DFT results

We ran rev-vdW-DF2 on Li3Pt2 [R-3m, No. 166] and found that its volume is 13.2 Å³ per atom.
We ran r²SCAN on LiScF4 [I41/a] and found that its volume is 10.3 Å³ per atom.
When CaNiO3 [Cmcm, No. 63] is calculated with r²SCAN, the volume is 9.9 Å³ per atom.
When Hf2AlSi2 [Immm] is calculated with r²SCAN, the volume is 16.6 Å³ per atom.
When TaReTe [F-43m, No. 216] is calculated with r²SCAN, the volume is 20.2 Å³ per atom.
When VRuRh5Ir [Immm, No. 71] is calculated with r²SCAN, the volume is 13.6 Å³ per atom.
We ran r²SCAN on ordered HgAs1.5P0.5 [Pm, No. 6] and found that its volume is 26.7 Å³ per atom.
We ran PBEsol on Lu4SiAsSe2 [I-4m2, No. 119] and found that its volume is 21.9 Å³ per atom.
Experimentally, MnCoSi (Pnma) has a volume of 12.27 Å³/atom (diffraction). We ran r²SCAN on Ni2In-type MnCoSi [P63/mmc] and found that its volume is 11.6 Å³ per atom.
When K3C4S [P3m1, No. 156] is calculated with r²SCAN+rVV10, the volume is 24.3 Å³ per atom.
As measured, GaS (P63/mmc) has a volume of 21.57 Å³/atom (diffraction). When GaS [R-3m, No. 166] is calculated with HSE06+D3, the volume is 20.9 Å³ per atom.
When Bi7Mg5SiB15O40 [P1, No. 1] is calculated with HSE06, the volume is 9.6 Å³ per atom.
When Cs2PbSi [I-4c2, No. 120] is calculated with r²SCAN, the volume is 43.8 Å³ per atom.
When Sc2O [Pn-3m, No. 224] is calculated with r²SCAN+rVV10, the volume is 18.4 Å³ per atom.
We ran HSE06 on BiZn2BF4 [I-4, No. 82] and found that its volume is 21.3 Å³ per atom.
When ThPtHg [P-6m2, No. 187] is calculated with r²SCAN+rVV10, the volume is 22.6 Å³ per atom.